First-principles data

| crystal | symmetry | system | method | remark | result | measured |
|---|---|---|---|---|---|---|
| ordered Sn$_{0.25}$Ge$_{0.25}$Si$_{0.5}$O$_{2}$ | Pmmm | - | GGA-PBE | - | computed E$_{gap}$ 2.4 eV | - |
| Sc3Y2Al3N8 | Cm | - | GGA-PBE | - | E$_{f}$ -1.4 eV atom⁻¹ | - |
| ScAl$_{2}$InO$_{6}$ | R3 | - | GGA-PBE | - | average volume per atom 10 A^3/atom | - |
| ordered W$_{0.5}$Mo$_{0.5}$Te$_{2}$ | Cm | at 2 GPa | PBE+D3(BJ) | - | lattice parameter a 13.57 Å; unit cell dimension b 3.479 Å; cell length c 6.027 Å; density 9.325 g cm⁻³; mean NN distance 2.707 Å; shortest Te nearest-neighbour distance 2.705 Å | - |
| MgAg$_{2}$ | Immm | -2.25% strain applied along the [001] axis | r²SCAN | - | near-Fermi-level density of states (DOS, window half-width ≈ 0.2 eV) 0.282 states/eV per atom; average Fermi velocity 13.08 10⁵ m/s; strain energy 1.394 meV/atom; uniaxial stress (tension positive) -1.291 GPa | - |
| NbWV2O8 | Cmm2 | -1.2% biaxial strain in the (100) plane | GGA-PBEsol | - | average volume per atom 10 A^3/atom | - |
| AlBSb2 | P-4m2 | - | GGA-PBE | - | average volume per atom 24 A^3/atom | - |
| zinc-blende ZnSe | F-43m | - | r²SCAN | - | Poisson's ratio (Hill) 0.297; v$_{L}$ (polycrystal) 4.487 km s⁻¹; polycrystalline shear wave velocity 2.410 km s⁻¹; Debye temperature Θ$_{D}$ from the average sound velocity 283.3 K | Poisson's ratio 0.29, longitudinal speed of sound 4.27 km/s (298 K), transverse speed of sound 2.46 km/s, Debye temperature 273 K (from elastic constants, from measured elastic constants) |
| Co$_{2}$Te$_{3}$O$_{9}$ | P6$_{3}$/m | - | r²SCAN | - | computed k-mesh bandgap (can be wider than the actual bandgap, values under 0.1 eV given as 0) 0.82 eV | - |
| TiSn3S4Se4 | P3m1 | -0.75% biaxial strain in the (0001) plane | PBE+D3(BJ) | - | ε$_{⊥}$ (normal to the (0001) plane) 0.564 % | - |
| NaBiSn$_{2}$O$_{6}$ | P4mm | - | GGA-PBE | - | m$_{e}$* 0.33 m_0 | - |
| Ga$_{3}$As$_{2}$Sb | F222 | Imm2-ordered | PET-OMat-S (machine-learned potential) | - | average volume per atom 26 A^3/atom | - |
| ordered CdS$_{0.625}$Se$_{0.375}$ | P3m1 | - | vdW-DF-cx | - | directionally averaged hole effective mass (harmonic mean) 0.295 m_0 | - |
| MgGa$_{2}$Se$_{4}$ | I$\bar{4}$2m | - | PET-OMat-S (machine-learned potential) | - | Hill shear modulus 19.41 GPa; polycrystalline Young's modulus (Hill) 49.15 GPa; C11 56.36 GPa; C12 37.33 GPa; C13 21.56 GPa; C33 47.41 GPa | - |
| ordered Ta$_{0.25}$Nb$_{0.75}$P | C2 | (010) plane strained biaxially by +3%, remaining dimensions unchanged | GGA-PBEsol | - | strain energy 41.44 meV/atom; mean in-plane stress σ$_{∥}$ (positive = tensile) 13.66 GPa | - |
| CuScO2 | P4/mmm | - | GGA-PBE | doubtful: it includes the strain energy of another functional's geometry | E$_{f}$ -1.8 eV atom⁻¹ | - |
| L21 Co$_{2}$MnGa | - | - | GGA-PBE | - | net magnetization 1.0 Bohr magnetons per atom | saturation moment per atom 1 μB (L21 full Heusler, single crystal, SQUID magnetometry) |
| Hg2SSe | P-4m2 | -0.5% biaxial strain in the (001) plane | Stillinger-Weber (force field) | without LO-TO splitting | highest-frequency Γ mode without LO–TO splitting 339 cm⁻¹ | - |
| Ni | - | - | revPBE | - | average volume per atom 11 A^3/atom | volume 10.94 Å³/atom (diffraction) |
| CdGeN$_{2}$ | P3m1 | - | GGA-PBE | - | near-Fermi-level density of states (DOS, window half-width ≈ 0.2 eV) 0.111 states/eV per atom; average Fermi velocity 1.777 10⁵ m/s | - |
| GeSc$_{4}$Te$_{7}$ | P$\bar{3}$m1 | - | PBE+D2 | - | computed E$_{gap}$ 0.3 eV | - |
| ZnSiN$_{2}$ | Pna2$_{1}$ | keeping the ZnGeN$_{2}$ lattice | LDA | - | computed E$_{gap}$ 3.1 eV | - |
| cubic Cs$_{3}$Sb | - | -1.2% strain applied along the [110] axis | GGA-PBE | doubtful | directionally averaged hole effective mass (harmonic mean) 0.660 m_0 | - |
| α-Ta | - | - | RPBE | - | average volume per atom 19 A^3/atom | volume 18.01 Å³/atom (diffraction) |